First-principles data

* Er2Hf2O7 in Fd-3m: r²SCAN mass density 9.51 g/cm^3, energy above the convex hull of competing phases 61 meV atom⁻¹
* PbGe(BO3)2 in R-3, rhombohedral: r2SCAN+rVV10 E_f -2.16 eV atom⁻¹
* Tl2ZnGeTe4 in I-42m, tetragonal: r2SCAN+rVV10 mass density 7.21 g/cm^3, energy above the convex hull of competing phases -6 meV atom⁻¹, cohesive energy of the solid 2.88 eV atom⁻¹
* Cr in Im-3m: r²SCAN bulk modulus K 108 GPa; vs lab value: bulk modulus 160.2 GPa
* Y4N2Se2S in C2/m, monoclinic: r²SCAN G-modulus 43 GPa, Young's modulus E 110 GPa
* lanthanum nickel silicide (LaNi9Si2) in I41/amd, tetragonal: r²SCAN G-modulus 81 GPa, Young's modulus E 210 GPa
* DyPdTl in P-62m, compare: elements: RPBE (remark: 4f levels left out) volume calculated with the RPBE functional 23.32 Å^3/atom, RPBE enthalpy of formation ΔH_f at 0 K -0.609 eV atom⁻¹; vs lab value: volume 21.39 Å³/atom (diffraction)
* 2H-NbTe2 in P63/mmc: r2SCAN+rVV10 (remark: the magnetic order is undecided) max. atomic moment 0.59 μB, μ_0M 0.00 T, magnitude of the spin polarization at the Fermi level 0.00 %, ferromagnetic stabilization energy relative to the lowest competing magnetic order -1 meV per magnetic atom
* yavapaiite-type SrGe(PO4)2 in C2/m, monoclinic: r2SCAN+rVV10 G-modulus 63 GPa, Young's modulus E 153 GPa
* copper beryllium sulfide (Cu3BeS4) in I-42m, tetragonal, (110) facet: RPBE (remark: on the CuBeS2 side of (110), O next to Be, H to S) activation barrier E_a for dissociating gaseous H2O on the surface, calculated with the RPBE functional 0.04 eV, dissociation barrier of adsorbed H2O (RPBE) 0.74 eV, E_TS for H2O dissociation in RPBE 0.039 eV, DFT-RPBE energy of side-by-side H2O dissociation products -0.15 eV
* Zr3ON in R3c, rhombohedral, spin polarisation off: r²SCAN mass density 7.00 g/cm^3, cohesive energy of the solid 6.89 eV atom⁻¹, DOS at the Fermi level 0.489 per eV per atom
* scandium gallium oxide (Sc3Ga5O12) in Ia-3d, cubic, Hg substitutional on Ga (HgGa): r2SCAN, against HSE06's band edges acceptor charge transition level referenced to the VBM 2.05 eV, ionization energy of the deepest defect level, measured from the nearer band edge 2.05 eV
* Cs24Cr7O25(TeO3) in P1: HSE06 E_f -1.66 eV atom⁻¹
* YPd2Ge in Pnma: r²SCAN E_f -0.94 eV atom⁻¹
* Hf3C2O in C2/m, monoclinic, Cl interstitial (Cl_i): r²SCAN net cell magnetic moment change ΔM for one added Cl atom 0.00 μB
* TmPdGa2 in Cmcm: r²SCAN (remark: 4f moments left out) net spin moment 0.00 μB/atom
* KCuO2 in Cmcm: HSE06 theoretical E_g 3.00 eV
* Ag2HgGeTe3S in P1, triclinic: r2SCAN+rVV10 net spin moment 0.00 μB/atom
* A15 Mo3Si in Pm-3n, (100) surface: r²SCAN electron work function 4.36 eV
* Ir4BeGa3 intermetallic in P4/mmm, tetragonal: r²SCAN E_f -0.50 eV atom⁻¹
* niobium aluminum carbide (Nb12Al3C8) in P63/mcm, hexagonal, spin polarisation off: r²SCAN E_f -0.66 eV atom⁻¹
* LaCu8Al4 in I4/mmm: r²SCAN average energy of a set of vacancies 1.31 eV
* Bi2(SeO3)2(SeO4) in C2/c, monoclinic: HSE06 net spin moment 0.00 μB/atom
* L12 Pd3Pb, neutral Pd vacancy (VPd): GGA-PBEsol ΔM_tot per vacancy 0.00 μB